Simulation summary

Zn2PCl in P3m1 by SevenNet-l3i5+D3(BJ) (machine-learned potential) -> V/N 23 Å³/atom
Sc$_3$SnB in Pm$\bar{3}$m, No. 221, at p = 6 GPa by GGA-PBEsol -> V/N 18 Å³/atom [lab value: Sc3SnB (Pm-3m) at ambient pressure: volume 19.10 Å³/atom (diffraction)]
HgBe$_4$SSe$_4$ in Imm2, No. 44 by GGA-PBEsol -> V/N 18 Å³/atom
Ga2O3 in P-3m1 by PET-OMat-S (machine-learned potential) -> V/N 11 Å³/atom [lab value: Ga2O3 (C2/m): volume 10.44 Å³/atom (273 K, diffraction)]
Ru2Cu5Al5 in R3, -2% biaxial strain in the (0001) plane by GGA-PBE -> V/N 13 Å³/atom
ordered GaP$_{0.75}$Sb$_{0.25}$ in Amm2, No. 38 by LDA -> V/N 22 Å³/atom
B27 TiSi by PET-MAD-S 1.6 (machine-learned potential) -> V/N 15 Å³/atom
Mn2FeCo in Immm, +0.8% biaxial strain in the (001) plane by MEAM (force field) -> V/N 12 Å³/atom
Ti$_2$CS$_2$ in I4/mmm, No. 139, under biaxial strain of +0.5% in the (001) plane by optB88-vdW -> V/N 18 Å³/atom
PbSi$_3$C$_2$Ge$_2$ in Amm2, No. 38, at p = 10 GPa by GFN1-xTB (tight binding) -> V/N 16 Å³/atom
CdSnO3 in C2/m, +2.4% biaxial strain in the (100) plane by GGA-PBEsol -> V/N 14 Å³/atom
Sn$_3$N$_4$ in P31c, No. 159 by GGA-PBEsol -> V/N 17 Å³/atom